| compound | space group | system | theory | remark | result | expt. |
|---|---|---|---|---|---|---|
| MnFePdNi | P2/m | - | PBEsol | not the ground state | VRH Poisson's ratio 0.304; longitudinal wave speed cL in a polycrystal 5.508 km s⁻¹; S-wave velocity of the polycrystalline material 2.925 km s⁻¹; elastic Debye temperature θD 419.2 K | - |
| hexagonal ScAl2B6 | P6/mmm | - | PBEsol | - | formation energy from the elements -0.36 eV atom⁻¹ | - |
| V7Fe | I4/mmm | - | LDA | - | electronic DOS in a window of about ±0.2 eV centered on the Fermi energy 1.116 states/eV per atom | - |
| rhombohedral KB2SbO6 | R-3 | - | PBEsol | - | polycrystalline shear modulus in the Voigt-Reuss-Hill approximation 36.36 GPa; Young's modulus (Voigt–Reuss–Hill average) 91.15 GPa; elastic constant C11 186.1 GPa; elastic constant C12 35.45 GPa; elastic constant C13 35.37 GPa | - |
| tetragonal MoRu4Al3 | P4/mmm | - | PET-OMAD-S (machine-learned potential) | - | formation energy from the elements -0.55 eV atom⁻¹ | - |
| Pd4Ag2Au | Immm | - | HSE06 | - | cell volume per atom 16.0 A^3/atom | - |
| tetragonal Pt5Ni2 | I4/mmm | +1.5% [110] uniaxial strain | PBEsol | - | cell volume per atom 13.8 A^3/atom | - |
| CaZrO3 | Amm2 | on the lattice of PbZrO3 | WC | - | theoretical band gap 3.56 eV | - |
| rhombohedral Ga2Al3NP4 | R3m | - | evGW0@r2SCAN | - | theoretical band gap 1.34 eV | - |
| tetragonal Mn2Co3Pt2Ni | I-4m2 | - | PBEsol | - | formation energy from the elements -0.07 eV atom⁻¹ | - |
| GaAlS3 | Cmc21 | - | PET-OMAD-S+D3(BJ) (machine-learned potential) | - | polycrystalline shear modulus in the Voigt-Reuss-Hill approximation 30.43 GPa; Young's modulus (Voigt–Reuss–Hill average) 76.70 GPa; VRH Poisson's ratio 0.260 | - |
| cubic MoInF6 | Fm-3m | - | PBEsol | - | cell volume per atom 17.4 A^3/atom | - |
| trigonal SrRu2O6 | P-31m | (11-20)-plane biaxial strain: +0.75% | PET-OMAD-S+D3(BJ) (machine-learned potential) | - | energy relative to the unstrained structure 0.462 meV per atom; mean in-plane stress (negative in compression) 0.796 GPa | - |
| A15 Cr3Ir | - | at 15 gigapascals | r2SCAN | - | lattice parameter along the a axis 4.537 Å; calculated density 12.38 g/cm3; mean NN distance 2.336 Å; minimum first-shell distance around Ir 2.536 Å; distance from Ir to its farthest first-shell neighbor 2.536 Å; volumetric change -4.360 % | Cr3Ir (A15, Pm-3n) at ambient pressure: a = 4.668 Å |
| monoclinic Rb2PuO2Cl4 | C2/m | (001)-plane biaxial strain: +2.4% | r2SCAN | - | cell volume per atom 27.8 A^3/atom | unstrained Rb2PuO2Cl4 (C2/m): volume = 26.12 Å³/atom (100 K, diffraction) |
| rhombohedral MgLu2HfO6 | R3 | - | MS0 | - | optical transition energy (median) 9.944 eV | - |
| trigonal MgLu2S3 | P-3m1 | - | PET-OMat-S (machine-learned potential) | - | lowest Γ-point phonon frequency excluding acoustic modes (imaginary reported as negative) 96.61 cm⁻¹ | - |
| ZrOsCoGa | F-43m | - | optPBE-vdW | - | formation energy from the elements -0.37 eV atom⁻¹ | - |
| triclinic La4Pd3Rh | P-1 | ordered, space group P1, 50% unlike pairs | PET-MAD-S 1.6 (machine-learned potential) | - | formation energy from the elements -0.85 eV atom⁻¹ | - |
| triclinic C9H5F3MoO3 | P1 | at 8 gigapascals | HSE06+D3(BJ) | - | theoretical band gap 4.26 eV | - |
| HfTi2Te6 | P-31m | P-31m order with 67% unlike pairs | PBEsol+DMFT | - | largest paramagnetic-state d-shell local moment at long times 0.118 Bohr magnetons; instantaneous d-shell moment (maximum over sites) 1.534 Bohr magnetons; mass enhancement factor 1.125 | - |
| orthorhombic Nb2Ni5Pd5 | Pmmm | - | MS-PBEl | doubtful: it includes the strain energy of another functional's geometry | formation energy from the elements -0.23 eV atom⁻¹ | - |
| rhombohedral Ca4ZnTe5 | R-3m | - | PBEsol | - | cell volume per atom 29.5 A^3/atom | - |
| TiNiSi-type MnCoSi | - | under biaxial strain of +3% in the (001) plane, other dimensions fixed | AM05 | - | net magnetic moment μ 1.17 μB/atom | - |